DFT results

Formula & Space group & Method & Result & measured \\
\hline
SnPbY$_2$Ge$_2$ & Pmmn & DFT (r2SCAN) & ΔE$_f$ -0.60 eV per atom & - \\
orthorhombic palladium monogermanide & - & DFT (r2SCAN) & crystal density 9.21 g/cm^3; energy above the convex hull of competing phases -30 meV atom⁻¹; cohesive energy per atom 4.40 eV per atom; D(E$_F$) 0.25 per eV per atom & - \\
ReCuAgCl$_6$ & P2$_1$ & r2SCAN+rVV10 & net magnetic moment μ 0.00 Bohr magnetons per atom & - \\
VO(HCO$_2$)$_2$ & P42$_1$2 & r2SCAN+U+rVV10 & ΔE$_f$ -1.37 eV per atom & - \\
(010) PdZn$_{15}$Te$_{15}$ surface & Pmn2$_1$ & PET-MAD & ΔE$_{ads}$ of undissociated H$_2$S (relaxed and computed with an ML potential) -0.75 eV & - \\
W$_4$O$_{11}$ & P2/m & DFT (r2SCAN) & ΔE$_f$ -2.27 eV per atom & W4O11 (phase not stated): formation enthalpy = -741 kcal/mol (298 K) \\
Y4Cu2Te3 & P-3m1 & DFT (r2SCAN) & crystal density 6.16 g/cm^3; energy above the convex hull of competing phases 22 meV atom⁻¹; cohesive energy per atom 4.57 eV per atom; D(E$_F$) 0.59 per eV per atom & - \\
SnMgCa$_3$Te$_5$ & R$\bar{3}$m & DFT (r2SCAN) & net magnetic moment μ 0.00 Bohr magnetons per atom & - \\
modified spinel magnesium orthosilicate & - & DFT (r2SCAN) & shear elastic modulus 115 GPa; Young's modulus 283 GPa & shear modulus = 111.6 GPa (wadsleyite (β), anhydrous, ultrasonic interferometry); Mg2SiO4 (Pnma): Young's modulus = 198 GPa (296 K, from the bulk modulus and Poisson's ratio measured by Chung) \\
Nb$_8$Hf$_8$CsSi$_{16}$Sb$_9$Te$_7$ & Cm & r2SCAN+rVV10 & bulk modulus B 45 GPa & - \\
MgAc$_2$GeO$_6$ & R$\bar{3}$ & DFT (r2SCAN) & ΔE$_f$ -3.12 eV per atom & - \\
Ti$_2$TaPtC$_2$Bi & P2/m & DFT (r2SCAN) & average volume per atom 14.9 Å³ per atom & - \\